Computed values

VBrCl2 in P-1, triclinic | r2SCAN+U | formation energy -1.3 eV/atom
Pt2ZrIn in Fm-3m, cubic | PBE | mass per unit volume 13.42 g/cm³ | cohesive energy of the solid 5.70 eV/atom | density of states at the Fermi level 0.57 per eV per atom
IrPb in P63/mmc | PBE | cell volume per atom 22 Å³ per atom [experiment: volume = 19.21 Å³/atom (diffraction)]
CuNi3O4 in C2/m, monoclinic | r2SCAN+U (remark: the magnetic order is undecided) | maximum local magnetic moment 1.65 Bohr magnetons | J_s 0.16 T
Tl4Cu3F12 in R-3, rhombohedral | r2SCAN (remark: the magnetic order is undecided) | total magnetic moment per atom 0.0 Bohr magnetons per atom
Fr3SnBr5 in C2/c, monoclinic | HSE06 | calculated direct band gap 3.57 eV
BaAgAs in P63/mmc, hexagonal | r2SCAN | high-frequency dielectric constant ε_∞ (r2SCAN) 12.33
ThTi2O6 in C2/m, monoclinic | r2SCAN+rVV10 | mass per unit volume 6.12 g/cm³ | energy relative to the most stable decomposition products 10 meV per atom | cohesive energy of the solid 7.37 eV/atom [experiment: density = 6.13 g/cm³ (synthetic, calcined hydroxides, X-ray diffraction)]
Cr2UWO8 in P2 | HSE06 | calculated bandgap 0.5 eV
K2PdF6 in P-3m1, trigonal | r2SCAN | mass per unit volume 3.81 g/cm³ | energy relative to the most stable decomposition products -116 meV per atom | cohesive energy of the solid 3.57 eV/atom
Zn3Al2CrO8 in C2/m, monoclinic, double counting: following, kelvin: 600 | PBEsol+DMFT at 600 K | magnetic-ion contribution to the states at the poorer edge of that gap 0.0 %
LaMoO4Br in P-1, triclinic | r2SCAN | total magnetic moment per atom 0.0 Bohr magnetons per atom
WOsPt in P21/m, monoclinic | r2SCAN | cell volume per atom 15 Å³ per atom
Fr2PaOF5 in I4mm, tetragonal | r2SCAN+rVV10 | mass per unit volume 6.19 g/cm³ | energy relative to the most stable decomposition products 91 meV per atom
ZnSc2S4 in Fd-3m, start: r²SCAN | GW (G0W0 from r2SCAN) | calculated bandgap 2.1 eV [experiment: band gap = 2.07 eV (powder, diffuse reflectance)]
Na2MnSnS4 in P2/m, monoclinic | r2SCAN | mass per unit volume 3.57 g/cm³ | energy relative to the most stable decomposition products 20 meV per atom | cohesive energy of the solid 3.59 eV/atom | density of states at the Fermi level 0.07 per eV per atom